Li3BP2O8 (P-1): calculated and measured properties

Density. Calculations give 2.64 g/cm³ with r2SCAN meta-GGA. In the lab it is 2.637 g/cm³ (triclinic, X-ray density).

Volume. Calculations give 9.96 Å³/atom with r2SCAN meta-GGA. In the lab it is 9.97 Å³/atom (293 K, diffraction).